Crystal  Space group  Case  measured  Theory  Remark  Result
Hf3Si3N8  R3  -  -  DFT-PBE  -  formation enthalpy -1.14 eV atom⁻¹
MnAl  Pm$\bar{3}$m  -  MnAl (τ, P4/mmm): ordered moment 1.94 μB (for Mn)  DFT (LDA)  -  density of states within about 0.2 eV of the Fermi energy 1.057 states/eV per atom; average Fermi velocity 2.773 10⁵ m/s; degree of spin polarisation around E$_F$ -81.57 %; maximum local spin moment 1.676 Bohr magnetons
Ta3NbC4  Cmmm  +3% biaxial strain in the (001) plane  -  DFT-PBEsol  -  lattice constant a 6.473 Å; unit-cell edge length b 9.142 Å; c 3.088 Å; density 12.43 g/cm3; mean nearest-neighbour (NN) spacing 2.234 Å; distance from niobium to the closest atom in its first coordination shell 2.247 Å
InGaAlAs$_3$  Imm2  -1.5% strain along [010], no Poisson relaxation  -  HSE06@PBE  -  computed band gap 0.99 eV
BaSrZrTiO$_6$  Pmm2  -  -  DFT-PBEsol  -  volume 13.4 Å³/atom
Sc$_2$O$_3$  C2/m  -  Sc2O3 (Ia-3): volume 11.89 Å³/atom (296 K, diffraction)  DFT-PBEsol  -  volume 11.9 Å³/atom
ZrNbO4  Pmmn  -  -  revTPSS  doubtful: it includes the strain energy of another functional's geometry  formation enthalpy -2.80 eV atom⁻¹
InGaO$_3$  R3c  +1.6% (11$\bar{2}$0) biaxial strain, out-of-plane dimension fixed  -  PET-MAD-S 1.6 (machine-learned potential)  -  E$_{strained}$ − E$_{unstrained}$ 6.904 meV/atom; average in-plane normal stress (+ tensile, − compressive) 5.981 GPa
ordered Hf$_{0.75}$Ti$_{0.25}$O$_2$  P4/mmm  in the unit cell of Hf$_3$ZrO$_8$  -  HSEsol  -  computed E$_g$ (direct) 2.803 eV
2H-SiC  -  +1% equibiaxial strain in (0001)  unstrained SiC (P63mc): band gap 3.33 eV (optical)  DFT (r2SCAN)  -  computed band gap 2.81 eV
alpha-GeTe  -  -  GeTe (Fm-3m): volume 27.27 Å³/atom (diffraction)  WC  -  volume 27.0 Å³/atom
ordered Hf$_{0.25}$Zr$_{0.75}$O$_2$  Amm2  [001]–[010] shear strain: +3.6%  -  DFT-PBEsol  -  electron effective mass m* 0.80 m₀
Li$_2$PdP$_2$O$_7$  Imma  uniaxially strained by +0.75% along [100]  -  DFT-PBE  -  longest Li bond length in the first coordination shell 2.047 Å; average lateral strain -0.259 %
InP$_3$O$_9$  Cc  +1.6% equibiaxial strain in (001)  -  DFT (r2SCAN)  -  electron effective mass m* 0.59 m₀
GaTiTaO$_6$  P4$_2$nm  -  -  MACE-MPA-0 (machine-learned potential)  -  volume 11.0 Å³/atom
GeSi$_2$O$_6$  C2  -  -  HSE06@PBE  -  computed band gap 6.49 eV
La$_2$FeAlO$_6$  P4/mmm  -  -  LAK  doubtful: it includes the strain energy of another functional's geometry  formation enthalpy -3.12 eV atom⁻¹
TiTa$_2$NbC$_4$  Cm  -  -  SevenNet-l3i5 (machine-learned potential)  -  Voigt–Reuss–Hill shear modulus 173.6 GPa; Young's modulus (Voigt–Reuss–Hill average) 436.2 GPa
GaScAl$_2$O$_6$  Pmma  Pmma atomic arrangement with 33% mixed pairs  -  DFT-PBEsol  -  computed band gap 2.57 eV
rutile (TiO$_2$)  -  -  band gap 3.0 eV (rutile)  PW91  -  computed band gap 1.84 eV
ordered In$_{0.5}$Al$_{0.5}$Sb  P3m1  -  -  GW (G₀W₀@PBE)  -  computed band gap 1.05 eV
CsNbF$_6$  R$\bar{3}$  -  a = 7.866, c = 8.162 Å (diffraction)  DFT-PBE  -  density 3.453 g/cm3; mean nearest-neighbour (NN) spacing 2.080 Å; lattice constant a 8.181 Å; average of the 6 shortest interatomic distances from the Nb site 1.919 Å
In$_3$PAsSb  P3m1  -  -  PET-OMat-S (machine-learned potential)  -  bulk modulus 45 GPa
wurtzite BN  -  [1$\bar{1}$00]–[11$\bar{2}$0] shear strain: +2.25%  -  non-SCC DFTB (tight binding)  -  min. optical phonon freq. at Γ (imag. as negative) 461.3 cm^-1